DFT-PBE run on antifluorite lithium telluride, +0.75% strain applied along the [001] axis finished: computed E_gap = 2.48 eV
PBEsol+U run on MgZn3O4 (Pmm2, orthorhombic), P = 20 GPa finished: computed E_gap = 1.82 eV; vs experiment: MgZn3O4 (alloy, P63mc): band gap = 3.83 eV (film, optical absorption)
DFT-PBE run on TiMoN (I-4m2, tetragonal), under biaxial strain of +1.6% in the (001) plane finished: computed E_gap = 0.00 eV
DFT-PBEsol run on LaCeO3 (P3m1), +2.4% biaxial strain in the (0001) plane (remark: doubtful: the gap is so narrow that the bands may be crossed or inverted) finished: computed E_gap = 0.02 eV
DFT-r2SCAN run on fluorite-type tin dioxide (Fm-3m, cubic) finished: computed E_gap = 0.81 eV; vs experiment: SnO2 (P42/mnm): band gap = 3.6 eV (bulk)
HSEsol run on TiSn2S5Se (P3m1), +2.25% uniaxial strain along [0001] (remark: doubtful: the step to a band edge, which was taken from another method's bands, may not hold here) finished: computed E_gap = 0.63 eV
r²SCAN+D4 run on trigonal tellurium, -1% strain applied along the [1-100] axis finished: computed E_gap = 0.31 eV; vs experiment: unstrained Te (hexagonal, P3121): band gap = 0.32 eV (electrical conductivity)
rev-vdW-DF2 run on Ge2ScGaS5 (P3m1, trigonal) (remark: doubtful: the gap is so narrow that the bands may be crossed or inverted) finished: computed E_gap = 0.06 eV
rSCAN run on NbTiSi4 (C2/m, monoclinic), +1.5% biaxial strain parallel to (001), zero out-of-plane strain finished: computed E_gap = 0.00 eV
SCAN run on Sn3Si (P3m1, trigonal) (remark: doubtful: so small a gap may close between the k-points) finished: computed E_gap = 0.02 eV
GFN1-xTB (tight binding) run on GeSi3 (P3m1, trigonal) finished: computed E_gap = 0.40 eV
DFT-PBEsol run on Hf2VPtSi4 (Pm, monoclinic), -1% strain applied along the [100] axis finished: computed E_gap = 0.00 eV